Computed values

| Crystal | Space group | System | Method | Remark | Result | experiment |
|---|---|---|---|---|---|---|
| VRuCoGa | P4mm | - | PBEsol | - | bulk modulus 193 GPa | - |
| InAl<sub>2</sub>NSb<sub>2</sub> | Cm | - | r2SCAN | - | density of states within about 0.2 eV of the Fermi level 0.224 states/eV per atom | - |
| D024 TiPt<sub>3</sub> | - | -2% isotropic strain within the (0001) plane | PET-OMAD-S (machine-learned potential) | - | volume 14.4 Å³ per atom | unstrained TiPt3 (P-3m1): volume 14.61 Å³/atom (diffraction) |
| AgSb<sub>2</sub>Br<sub>12</sub> | P-1 | - | HSE06+D3(BJ) | - | density of states within about 0.4 eV of the Fermi level 0.200 states/eV per atom | - |
| orthorhombic MgSiN<sub>2</sub> | Pna2<sub>1</sub> | ε_[001] = -0.8%, uniaxial | HSE06 | - | longest distance from N to its first shell of neighbours 1.755 Å; mean transverse strain 0.168 % | - |
| MgZrTe<sub>2</sub> | P6<sub>3</sub>/mmc | at 2 GPa | TM | doubtful: the gap is so narrow that the bands may be inverted | hole mass (harmonic mean over directions) 0.623 m_e | - |
| PdPb | Cmcm | - | PBEsol+DMFT | - | largest lasting moment of a d shell in the paramagnet 0.029 μB; largest instantaneous moment of a d shell 0.696 μB; mass enhancement of the quasiparticles 1.016 | - |
| He | Im-3m | at 2 GPa | optB86b-vdW | - | calculated smallest direct gap 19.15 eV | - |
| Sb<sub>2</sub>SO<sub>6</sub> | Ccce | fixed Sb<sub>2</sub>SeO<sub>6</sub> cell | r2SCAN | - | hole mass (harmonic mean over directions) 1.385 m_e; median energy of the optical transitions 6.185 eV | - |
| Zr2GaB | R-3m | - | HSE06 | - | density of states within about 0.2 eV of the Fermi level 0.382 states/eV per atom; mean Fermi velocity 5.403 10⁵ m/s; shear modulus (Hill average) 57.27 GPa; Young's modulus (Hill average) 146.2 GPa; elastic constant C11 228.0 GPa; elastic constant C12 59.93 GPa | - |
| TaF3Cl | Pm-3m | on the lattice of VF3Cl | r2SCAN | - | mean distance to the nearest neighbour 2.138 Å; mean distance from the Ta site to its 6 nearest neighbours 1.975 Å | - |
| rocksalt NiO | - | - | r²SCAN+rVV10 | not the ground state | largest spin moment on one atom 1.677 μB | ordered moment 2 μB (rock salt, for Ni) |